DFT results

NiPtFe6 (space group No. 123), -2.25% (110) biaxial strain | DFT-LDA | magnetic moment per atom: 2.09 μ_B/atom
AlB3P4 (space group P-43m), +3% uniaxial strain along [111] | HSE06 hybrid DFT | calculated energy band gap: 1.40 eV
MnReYbSb2 (space group No. 156), -1.5% uniaxial deformation along [0001] | DFT (PBE) (remark: doubtful) | electronic density of states near the Fermi level (within about 0.2 eV): 0.532 states/eV per atom
InAlPAs (space group No. 160), -0.8% (11-20) biaxial strain | DFT-LDA | hole effective mass (harmonic mean over directions): 0.193 m_0 | half-trace of the in-plane stress tensor (compression negative): -1.158 GPa
AlW2 (space group No. 136), +0.5% (110) biaxial strain | EAM (force field) | strain energy: 1.083 meV atom⁻¹ | half-trace of the in-plane stress tensor (compression negative): 2.102 GPa
CsCl-type AlRh, at p = 15 GPa | rSCAN | electronic density of states near the Fermi level (within about 0.2 eV): 0.221 states/eV per atom | average band velocity magnitude at E_F: 6.571 10⁵ m/s
Ti2Si3C5 (space group No. 160) | PET-OMat-S (machine-learned potential) | softest optical mode frequency at q = 0 (negative if unstable): 88.06 cm-1
CrAs (space group No. 194) | r2SCAN meta-GGA | magnetic moment per atom: 1.48 μ_B/atom [lab value: CrAs (zincblende, F-43m): saturation moment per atom = 1.5 μB (film, 300 K, epitaxial on GaAs(001), field in plane, SQUID magnetometry)]
SnGeSTe (space group No. 160), -3.6% (0001) biaxial strain | DFT (PBEsol) | a-axis lattice constant: 3.964 Å | unit cell dimension c: 21.42 Å | D_calc: 6.000 g/cm3 | average distance from each atom to its closest neighbor: 2.746 Å | min. Sn–1NN distance: 2.706 Å | longest Sn bond length in the first coordination shell: 2.706 Å
Ta5P6 (space group No. 193) | DFT (PBEsol) | mean atomic volume: 16.3 Å^3/atom
MoWN2 (space group No. 44), -1.2% uniaxial deformation along [010] | DFT (PBE) | mean atomic volume: 10.2 Å^3/atom
rock-salt YSe, at p = 2 GPa | r2SCAN meta-GGA | electronic density of states near the Fermi level (within about 0.2 eV): 0.481 states/eV per atom | average band velocity magnitude at E_F: 8.775 10⁵ m/s
Zn3Mg2STe4 (space group No. 8) | DFT (PBE) | average of the 4 shortest interatomic distances from the Zn site: 2.633 Å
ZnSiN2 (space group R3m) | DFT (PBEsol) (remark: without LO-TO splitting) | highest phonon wavenumber at q = 0 (without LO–TO splitting): 1000 cm-1
BiSbTe4 (space group No. 12) | SevenNet-0 (machine-learned potential) (remark: doubtful: it relaxed to a cell whose proportions differ from the given one's by over 8%) | E_f: -0.18 eV per atom
Au2KCs (space group No. 123), at the lattice parameters of CsRbAu2 | DFT (PBE) | average distance from each atom to its closest neighbor: 3.642 Å | average of the 8 shortest interatomic distances from the K site: 3.566 Å
Ir2RuSc3P3 (space group No. 38) | DFT-LDA | mean atomic volume: 14.5 Å^3/atom
In3NiPd (space group No. 156), +0.75% uniaxial deformation along [11-20] | DFT (PBE) | mean atomic volume: 19.8 Å^3/atom
MoRe2CrO12 (space group No. 99) | r2SCAN meta-GGA | electronic density of states near the Fermi level (within about 0.4 eV): 0.231 states/eV per atom
TaInSr2O6 (space group No. 225) | HSE06@PBE | calculated energy band gap: 5.72 eV [lab value: TaInSr2O6 (P21/c): band gap = 3.84 eV (powder, diffuse reflectance)]
Zn3Cd2Mg3O8 (space group No. 156), [1-100] axis strained by +3%, remaining dimensions unchanged | PBE+D3 | effective mass of electrons: 0.19 m_0
zinc-blende GaAs (space group No. 216), +3% (001) biaxial strain | SevenNet-0 (machine-learned potential) | mean atomic volume: 24.5 Å^3/atom [lab value: unstrained GaAs (F-43m): volume = 22.59 Å³/atom (diffraction)]
Nb2MnO6 (space group No. 136), -0.8% uniaxial deformation along [110] | DFT (PBEsol) | mean ε_trans: 0.117 %
GaInPAs (space group No. 8), -1.5% (001) biaxial strain | HSE06@PBE | calculated energy band gap: 0.84 eV
PtLu2Li (space group No. 225) | SCAN | electronic density of states near the Fermi level (within about 0.2 eV): 0.685 states/eV per atom | average band velocity magnitude at E_F: 3.257 10⁵ m/s
Ti3GeO8 (space group No. 3), at the lattice parameters of Sn3GeO8 | DFT (PBEsol) | calculated energy band gap: 1.86 eV
SbNbAs2I2 (space group No. 187) | DFT-LDA | electronic density of states near the Fermi level (within about 0.2 eV): 0.658 states/eV per atom
BeHgCdTe3 (space group No. 156) | DFT (PBE) | effective mass of electrons: 0.05 m_0
Te (space group No. 221) | r2SCAN meta-GGA | electronic density of states near the Fermi level (within about 0.2 eV): 0.557 states/eV per atom | average band velocity magnitude at E_F: 15.75 10⁵ m/s | relative total energy (P3221 phase taken as zero): 79.41 meV atom⁻¹
L12 AuCu3 (space group Pm-3m) | DFT (PBEsol) | mean atomic volume: 12.8 Å^3/atom [lab value: volume = 13.08 Å³/atom (diffraction)]
LuGaO3 (space group No. 155) | DFT (PBE) | mean atomic volume: 12.1 Å^3/atom
Cs2Te (space group No. 62) | DFT (PBEsol) | mean atomic volume: 50.4 Å^3/atom